Task: estimate the HSE06 result for SiGe in P-6m2.
Answer: calculated smallest direct gap 0.751 eV

Q: What does PBE give for Li2Pb in Fd-3m?
A: The min. optical phonon freq. at Γ (imag. as negative) is -77.00 1/cm.

Task: estimate the PBEsol result for FeCoNi in Amm2 (+3% biaxial strain in the (001) plane).
Answer: lattice parameter a 4.165 Å, lattice parameter b 2.524 Å, c lattice constant 12.55 Å, calculated density 8.732 g/cm^3, mean distance to the closest neighbouring atom 2.437 Å and shortest center-to-vertex distance in the Ni coordination polyhedron 2.433 Å

Q: What does CHGNet 0.3.0 (machine-learned potential) give for beta-cobalt monoaluminide (+1% biaxial strain in the (001) plane)?
A: The ΔE vs. the undeformed cell is 1.388 meV/atom and the mean biaxial stress (tension positive) is 1.813 GPa.

Task: estimate the PBE result for InAlSb<sub>2</sub> in P-4m2 (-1% biaxial strain in the (110) plane).
Answer: hole effective mass (harmonic mean over directions) 0.090 m₀

Task: estimate the PBEsol result for TiSi (titanium monosilicide) in Cmmm (+1.5% biaxial strain in the (010) plane) (remark: without LO-TO splitting).
Answer: ω<sub>max</sub>(Γ) 352 1/cm

Q: What does PBEsol give for tetragonal lead(II) titanate in P4mm (+1.5% biaxial strain in the (100) plane)?
A: The min. optical phonon freq. at Γ (imag. as negative) is 86.05 1/cm.

Task: estimate the PET-OMat-S+D3(BJ) (machine-learned potential) result for Ru<sub>4</sub>Ge<sub>3</sub>Si in R3.
Answer: Hill shear modulus 83.97 GPa, VRH-averaged elastic modulus E 219.7 GPa, elastic modulus C<sub>11</sub> 322.2 GPa, elastic modulus C<sub>12</sub> 135.4 GPa, elastic modulus C<sub>13</sub> 113.9 GPa and elastic modulus C<sub>33</sub> 349.2 GPa

Measurements on GaAlO3 (alloy, R-3c) find a band gap of 6.45 eV (film, XPS energy-loss onset).
Task: estimate the PBEsol result for monoclinic GaAlO<sub>3</sub> (+1.5% biaxial strain in the (001) plane, other dimensions held).
Answer: calculated smallest direct gap 3.177 eV

Q: What does PBE give for α-caesium tin iodide in Pm-3m (-0.8% uniaxial strain along [001])?
A: The calculated smallest direct gap is 0.486 eV.

Task: estimate the LDA result for TaWCo6 in P-6m2 (-1% uniaxial strain along [0001]).
Answer: DOS near E<sub>F</sub> (about ±0.2 eV) 0.937 states/eV per atom

As measured, BaTiO3 (P4mm) has a smallest direct gap of 3.05 eV (298 K, optical absorption).
Task: estimate the HSE06 result for orthorhombic perovskite barium metatitanate.
Answer: calculated smallest direct gap 3.992 eV

Q: What does rev-vdW-DF2 give for MoSnTe<sub>4</sub> in P-6m2?
A: The cell volume per atom is 28.0 Å³/atom.

Task: estimate the SevenNet-l3i5 (machine-learned potential) result for RhCoPt<sub>2</sub> in C2/m (-1% uniaxial strain along [001]).
Answer: ΔE vs. the undeformed cell 0.878 meV/atom and uniaxial stress (+ tensile, − compressive) -1.933 GPa

In experiments on In3PAs2 (alloy, F-43m), the band gap is 0.7 eV (0 K, transmission edge and photoluminescence).
Task: estimate the HSE06 result for In<sub>3</sub>PAs<sub>2</sub> in Pmm2.
Answer: calculated E<sub>gap</sub> 0.66 eV

Experiment gives MgSe (NaCl type (B1), Fm-3m) a formation enthalpy of -272 kJ/mol (298 K).
Q: What does PBE give for zinc blende magnesium selenide in F-43m?
A: The formation enthalpy is -1.25 eV per atom.